DFT results

BiSb3S3Te3, isolated sheet
functional: GGA-PBE
remark: doubtful
electron affinity (EA): 4.21 eV

(100) In2GaP2As surface in #44, d_slab = 8.3 Å
functional: LDA
electron affinity (EA): 4.12 eV

(11-20) ordered In0.5Ga0.25Al0.25N surface in #160, d_slab = 8.3 Å
functional: SCAN
electron affinity (EA): 4.50 eV

zirconium diselenide in #194, isolated sheet, 1-layer-thick film
functional: GGA-PBE
electron affinity (EA): 5.53 eV
measured: ZrSe2 (P-3m1): electron affinity = 5.02 eV ((001) face, photoemission threshold minus known band gap)